First-principles data

* BaMnF4 (barium manganese tetrafluoride) [Cmc2_1, #36]: B3LYP computed least direct gap 5.30 eV
* dwornikite (NiSO4·H2O): HSE06+D3 (remark: D3 may have made this false) computed least direct gap 5.72 eV
* FeGa3 (iron trigallide) [P4_2/mnm, #136], r2SCAN-optimized structure: mBJ computed least direct gap 0.98 eV
* Bi3CsSe5 [Pnma, #62], cell and ions relaxed in r2SCAN+rVV10: r2SCAN0 computed least direct gap 2.33 eV
* ZnAs2 (zinc diarsenide) [P2_1/c, #14]: HSE computed least direct gap 0.92 eV [measured: band gap = 1.05 eV (monoclinic, exciton optical spectroscopy)]
* Ag2WO4 (silver tungsten oxide) [Pnn2, #34], using the HSE06-relaxed structure: DD-RSH-CAM with spin-orbit coupling computed least direct gap 4.39 eV [measured: optical gap = 3.22 eV (at an unstated temperature, on a commercial sample)]
* K4GeP4S12 [C2/c, #15]: vdW-DF3-opt2 computed least direct gap 1.92 eV
* Cs2Sb [Pnma, #62], cell and ions relaxed in r2SCAN+rVV10: HSE06 with spin-orbit coupling computed least direct gap 0.86 eV
* RbFeMo2O8 (rubidium iron molybdate) [P-3m1, #164]: HSEsol computed least direct gap 3.90 eV
* B1 lithium chloride, r2SCAN-optimized structure: DD-r2SCANH computed least direct gap 9.78 eV [measured: band gap = 9.3 eV (NaCl structure)]
* C [Fd-3m], on the r2SCAN structure: G0W0@PBE computed least direct gap 7.46 eV [measured: smallest direct gap = 7.12 eV (diamond, single crystal, 133 K, reflectance)]
* CaC2-type barium acetylide: r²SCAN computed least direct gap 2.62 eV
* cristobalite-type boron orthophosphate: B3LYP computed least direct gap 9.68 eV
* forsterite (Mg2SiO4) [Pnma], on the r2SCAN structure: evGW0 computed least direct gap 8.74 eV [measured: band gap = 7.8 eV (forsterite)]
* strontianite (strontium carbonate): optB88-vdW computed least direct gap 4.48 eV
* Ag2Mo2O7 [P-1]: r2SCAN+D3 computed least direct gap 2.03 eV [measured: smallest direct gap = 2.71 eV (diffuse reflectance)]
* wolframite nickel(II) tungstate: r2SCAN0 computed least direct gap 5.50 eV [measured: NiWO4 (P2/c): smallest direct gap = 3.0 eV (nanostructure, UV-Vis-NIR absorbance)]
* NbF5 (niobium(V) fluoride) [C2/m, #12]: revPBE (remark: it relaxed far from the starting structure) computed least direct gap 4.95 eV
* 1T-platinum(IV) sulfide, cell and ions relaxed in r2SCAN+rVV10: CAM-B3LYP computed least direct gap 4.19 eV
* sulvanite VCu3S4 [P-43m, #215], r2SCAN-optimized structure: HSE computed least direct gap 2.38 eV
* cotunnite-type barium dibromide, cell and ions relaxed in r2SCAN+rVV10: LC-ωPBE computed least direct gap 10.42 eV
* KH3Se2O6 (potassium trihydrogen selenite) [Pbcn, #60], cell and ions relaxed in r2SCAN+rVV10: DD-r2SCANH with spin-orbit coupling computed least direct gap 7.99 eV [measured: optical gap = 4.88 eV (single crystal, 293 K, optical absorption edge)]
* CsCl-type caesium auride, r2SCAN-optimized structure: G0W0@PBE computed least direct gap 2.98 eV
* CsSnI3 (cesium tin triiodide) [Pnma, #62], cell and ions relaxed in r2SCAN+rVV10: HSE06 with spin-orbit coupling (remark: it relaxed far from the starting structure) computed least direct gap 0.72 eV
* Bi2Fe4O9 [Pbam], on the r2SCAN+U structure: PBEsol-1/2 computed least direct gap 1.64 eV [measured: Bi2Fe4O9 (Pbam): smallest direct gap = 2.8 eV (film, optical)]
* TlAsSe2 [P21/c]: r2SCAN0 computed least direct gap 2.48 eV
* chalcopyrite ZnSiP2 [I-42d]: r2SCANh computed least direct gap 2.04 eV [measured: smallest direct gap = 2.98 eV (chalcopyrite, A transition, pseudodirect material)]
* orthorhombic elemental iodine [Cmce, #64], cell and ions relaxed in r2SCAN+rVV10: r2SCAN0 computed least direct gap 2.80 eV [measured: band gap = 1.3 eV]
* Bi4GeTe7 [P-3m1, #164]: HSE06, corrected for spin-orbit coupling computed least direct gap 0.21 eV [measured: band gap = 0.21 eV (powder, temperature dependence of resistivity in the intrinsic region)]
* monoclinic cupric fluoride [P2_1/c, #14]: PBE0 computed least direct gap 5.71 eV
* marcasite-type OsAs2, r2SCAN-optimized structure: QSGW with the vertex computed least direct gap 1.31 eV
* skutterudite CoAs3 [Im-3], on the r2SCAN structure: LC-ωPBE computed least direct gap 4.58 eV [measured: band gap = 0.18 eV (polycrystal, approximate, thermal activation, hot-pressed, Hall coefficient vs temperature)]